yttrium hydroxide (Y(OH)3) (R3c, no. 161) | r2SCAN+rVV10 | volume: 10 Å3/atom [measured: Y(OH)3 (P63/m): volume 8.59 Å³/atom (diffraction)]
GdCuAs2 (P4/nmm, no. 129) | r2SCAN | largest site-resolved magnetic moment: 7.04 μ_B | saturation magnetization: 0.00 T | magnitude of the spin polarisation of the Fermi-level density of states: 0.0 % | E(lowest non-FM order) − E(FM): -4 meV per magnetic atom
Nb5GaSb2 (I4/mcm) | r2SCAN | ρ_calc: 8.84 g/cm³ | energy relative to the most stable decomposition products: 9 meV per atom | cohesive energy (E_coh): 5.40 eV per atom | density of states at the Fermi level: 0.45 per eV per atom
ordered InSb0.5As0.5 (P-4m2, no. 115) | HSE06+D3 | formation energy from the elements: -0.2 eV per atom